N12 gives SrCaAg2AsP (space group P-3m1) (+1.5% biaxial strain in the (0001) plane) a volume of 22.2 Å³/atom.
hybrid DFT (HSE06) predicts that ordered InP0.4As0.6 (space group I-4m2) (+1.6% biaxial strain in the (110) plane) has a volume of 27.7 Å³/atom.
MACE-MPA-0 (machine-learned potential) gives ScAlTa2O8 (space group P2) a volume of 11.2 Å³/atom.
PET-MAD-S 1.6+D3(BJ) (machine-learned potential) gives InGeTe3 (space group R-3) a volume of 31.0 Å³/atom.
hybrid DFT (HSE06) predicts that the Ir-Pt-Cu compound IrPt2Cu3 (space group Pmmm) has a volume of 13.5 Å³/atom.
DFT-PBEsol gives the Nb-Pt-In compound NbPtIn (space group P-62m) a volume of 17.4 Å³/atom.
PET-OMat-S (machine-learned potential) predicts that the Ti-W-Al compound Ti6W5Al (space group Immm) has a volume of 16.1 Å³/atom.
DFT (r2SCAN) predicts that the Pd-Ni compound Pd7Ni (space group Fm-3m) (spins ferromagnetic) (remark: doubtful) has a volume of 14.6 Å³/atom.
PET-OMat-S (machine-learned potential) gives Y2SnTe4 (space group Cm) (at 1 GPa) a volume of 34.4 Å³/atom.
DFT-PBEsol gives CaCu2O3 (space group Cmmm) a volume of 11.7 Å³/atom.
DFT-PBEsol gives Cu2Si2PBi3 (space group C2) a volume of 24.7 Å³/atom.
WC gives orthorhombic zinc germanium dinitride (space group Pna21) a volume of 11.5 Å³/atom. Experimentally, it has a volume of 11.40 Å³/atom (diffraction).